Simulation summary

wurtzite zinc selenide, at 2 GPa; Stillinger-Weber (force field); atomic volume: 22.1 Å³ per atom; vs observed: ZnSe (P63mc) at ambient pressure: volume 22.39 Å³/atom (diffraction)
Mg3S2 (R32, #155); DFT (PBEsol); ΔHf: -0.68 eV per atom
ordered Mg0.5Zn0.5Se (R-3m, #166); DFT (PBEsol); bulk modulus B0: 73 GPa
spinel magnesium indium sulfide; HSE06@PBE; calculated bandgap: 2.70 eV
collapsed tetragonal Ca122; DFT (PBEsol); c33: 128.0 GPa; c44: 63.77 GPa; νH: 0.235; longitudinal acoustic velocity (polycrystalline average): 5.531 km s⁻¹; polycrystalline shear wave velocity: 3.254 km s⁻¹; elastic Debye temperature θD: 427.9 K; vs observed: Debye temperature 267 K (single crystal, calorimetric, relaxation calorimetry)
MgGeO2 (R-3m, #166), in the MgGeN2 lattice; r2SCAN meta-GGA; average nearest-neighbor distance ⟨dNN⟩: 2.058 angstrom; ⟨dNN⟩ (O site, 6-fold coordination): 2.117 angstrom
AlInPAs (Pmm2, #25), (001) in-plane biaxial strain of -1.5%, no out-of-plane cell relaxation; HSE06@PBE; calculated bandgap: 1.67 eV
B4P3N (P-43m, #215); DFT (PBEsol); ρ_calc: 3.109 g/cm^3; average nearest-neighbor distance ⟨dNN⟩: 1.781 angstrom; a-axis length: 4.313 angstrom; mean bond length at the P site for 4-fold coordination: 1.934 angstrom; mean bond length at the N site for 4-fold coordination: 1.690 angstrom
A15 SnV3; DFT (PBE) (remark: doubtful: it includes the strain energy of another functional's geometry); ΔHf: 0.02 eV per atom; vs observed: formation enthalpy -66.9 kJ/mol (cubic, 298 K)
3C-silver; WC; density of states N(E) averaged over approximately EF ± 0.4 eV: 0.278 states/eV per atom
Al3NiRhRu (P4mm, #99); rSCAN (remark: doubtful: it includes the strain energy of another functional's geometry); ΔHf: -0.88 eV per atom
HfAl3 (Pm-3m), on the lattice of HfIr3; DFT-LDA; density of states N(E) averaged over approximately EF ± 0.2 eV: 0.408 states/eV per atom